Computed values

La5CSb3 (P63/mcm) / a learned potential, on a structure that the potential relaxed and DFT didn't / V_MLIP (MLIP-relaxed geometry, not DFT-relaxed): 28.64 Å³ per atom / MLIP formation energy (MLIP-relaxed structure, no DFT relaxation): -1.068 eV atom⁻¹ / MLIP energy above competing phases (MLIP-relaxed structure, no DFT relaxation): -6 meV/atom
enargite (Cu3AsS4) / r²SCAN / E_f: -0.3 eV atom⁻¹ [measured: formation enthalpy -172.2 kJ/mol (powder, 298 K, EMF)]
AcSCl (Pnma), (301) surface / r2SCAN+rVV10 / surface formation energy: 0.6 J/m²
Cd2ZnPSCl (Cc) / DD-r2SCANH with spin-orbit coupling / computed band-gap energy: 2.6 eV
CuScW2O8 (C2/c) / r²SCAN / net magnetization: 0.0 μ_B/atom
HfRh6Ga5 (Cmmm) / r²SCAN / volume per atom: 14 Å³ per atom
NiRhIr2Pt2 (P2/m) / LDA / ρ_calc: 19.16 g/cm^3 / ΔE vs. competing phases: 45 meV/atom / DOS at the Fermi level: 1.35 per eV per atom
CeThZr4N8 (Amm2) / r²SCAN / net magnetization: 0.0 μ_B/atom
LiNd3CuHf(SO4)4(TeO3)4 (P1) / r2SCAN+U / volume per atom: 14 Å³ per atom
CoNi2OsRhIr2Pt3 (P4mm) / GGA-PBEsol / computed band-gap energy: 0.0 eV
RaPd5 (P6/mmm) / r²SCAN / net magnetization: 0.0 μ_B/atom
Nb2O5 (C2/m) / r2SCAN+rVV10 / shear modulus μ: 49 GPa / Young's modulus: 128 GPa [measured: Nb2O5 (P2/m): shear modulus 58.5 GPa (polycrystal, 295 K, sonic resonance); Nb2O5 (phase not stated): Young's modulus 180 GPa (298 K)]
Ni6GeB2 (Immm), interstitial C / r²SCAN / single-atom carbon binding energy in the host: -1.86 eV / volume occupied by a single inserted C atom: 7.5 Å³ / difference in total cell magnetic moment (with minus without one interstitial C atom): 0.00 Bohr magnetons
PbLu2Se4 (Pnma) / r2SCAN+rVV10 / computed band-gap energy: 1.9 eV
ZnBe4Se4S (P21), (0 0 1) facet / r2SCAN+rVV10 / surface formation energy: 0.6 J/m²
Bi12RhTa2ReO28 (P1), (1 0 0) facet / r²SCAN (remark: may be polar) / surface formation energy: 0.6 J/m²
LuCoC (P42/mmc) / r²SCAN / ρ_calc: 9.55 g/cm^3 / ΔE vs. competing phases: -31 meV/atom / DOS at the Fermi level: 0.34 per eV per atom
MoPt2-type VPt2 / r²SCAN / bulk modulus B_0: 240 GPa
RbBa7Sc4Nb4O24 (P-43m) / r²SCAN / ρ_calc: 5.88 g/cm^3 / ΔE vs. competing phases: 23 meV/atom / energy of cohesion: 6.42 eV atom⁻¹ / DOS at the Fermi level: 0.37 per eV per atom
Ba3SiTe5 (P4/ncc) / r²SCAN / ρ_calc: 5.24 g/cm^3 / ΔE vs. competing phases: 51 meV/atom / energy of cohesion: 3.87 eV atom⁻¹
CsBa2La18Cu32Au6 (R-3m) / r²SCAN / volume per atom: 23 Å³ per atom
VMo2N5 (Cmcm), (0 0 1) facet / r2SCAN+rVV10 / surface formation energy: 0.8 J/m²
Ba7Al12O25 (R3m) / HSE06 / computed band-gap energy: 3.2 eV
ZnBeGe2N4 (Pmn21) / r2SCAN, without spin-orbit coupling / average electron effective mass: 0.27 m_e
Co2ScAl3O8 (P4332) / r2SCAN+U / ρ_calc: 4.38 g/cm^3 / ΔE vs. competing phases: 23 meV/atom
SrO (P-3m1) / r²SCAN / volume per atom: 17 Å³ per atom [measured: SrO (Fm-3m): volume 17.19 Å³/atom (298 K, diffraction)]
Ru4Zn2Si3 (R-3m), (0001) facet / r²SCAN (remark: on (0001), nearest to Ru and Zn) / r2SCAN E_act for surface dissociation of H2 (gas-phase initial state): 0.09 eV / H2 dissociation TS energy (r2SCAN): 0.09 eV
Zr2GeSiSe2 (Immm) / r²SCAN / volume per atom: 19 Å³ per atom
NaLi5MgTe4 (P21/m), (0 0 1) facet / band alignment (HSE06, as a correction to r2SCAN+rVV10) / lower of the HSE06 electron and hole injection barriers from InP: -1.02 eV / E_v(InP) − E_v (HSE06, lowest-energy facet): -1.02 eV / HSE06 conduction band offset relative to InP for the most stable surface: 2.77 eV
LaNdO3 (P3m1) / HSE06 (remark: 4f moments left out) / net magnetization: 0.0 μ_B/atom
Ac4O3I4 (Pmm2) / G0W0 with the Bethe-Salpeter equation (from r2SCAN) (remark: estimated for the indirect exciton, with the direct one at 1.51 eV) / computed E_g^opt (G0W0+BSE): 0.97 eV
Th3IrIn5 (P-62m) / r²SCAN / ρ_calc: 10.52 g/cm^3 / ΔE vs. competing phases: 36 meV/atom / energy of cohesion: 4.68 eV atom⁻¹ / DOS at the Fermi level: 0.43 per eV per atom